DFT results

Compound; Symmetry; System; Theory; Remark; Result; experiment
B2 ZrRu; -; -; DFT-PBEsol; -; lattice parameter along the a axis 3.232 Å; a = 3.253 Å (diffraction)
Ta4AlC3 MAX phase; -; -; MS2; without LO-TO splitting; highest-frequency Γ mode without LO–TO splitting 728 cm⁻¹; highest zone-centre phonon = 685 cm⁻¹ (α, highest Raman-active mode, E1g, Raman spectroscopy)
SrFe2As2; I4/mmm, No. 139; -; vdW-DF-cx; -; "lattice parameter along the a axis 3.882 Å; c 11.897 Å"; a = 3.924, c = 12.364 Å (diffraction)
natrotantite (Na2Ta4O11); -; -; MS2; -; E_f -2.78 eV/atom; -
FeB-type LaSi; Pnma; -; BEEF-vdW; -; "lattice parameter along the a axis 8.478 Å; unit-cell edge length b 4.002 Å; c 6.045 Å"; a = 8.38, b = 3.99, c = 6.02 Å (diffraction, on the paper's own axes)
RhSb3; Im-3; -; OFR2; -; average volume per atom 24.8 Å^3/atom; volume = 24.59 Å³/atom (diffraction)
Th3N4; R-3m, No. 166; -; RPBE; -; calculated smallest valence-to-conduction band separation at the same k-point 1.97 eV; -
LuNiC2; Amm2; -; rev-vdW-DF2; -; "longitudinal sound speed cl 5.76 km/s; transverse speed of sound 3.33 km/s; Debye temperature 485 K"; LuNiC2 (monoclinic CDW superstructure, Cm): Debye temperature = 500 K (single crystal, calorimetric, low temperature specific heat)
skutterudite CeOs4P12; -; -; r²SCAN+D4; -; average volume per atom 15.4 Å^3/atom; -
Ce6Si4S17; P-1, No. 2; -; DFT (LDA); -; E_f -1.42 eV/atom; -
HoCoO3; Pnma; on the r2SCAN+U structure; DD-r²SCANH; 4f levels left out; calculated smallest valence-to-conduction band separation at the same k-point 2.85 eV; -
cubic PbF2; -; -; RPBE; of the electrons alone, at long wavelengths; "real part of the refractive index 1.79; birefringence magnitude 0.000"; refractive index = 1.767 (CaF2 type, at 589 nm)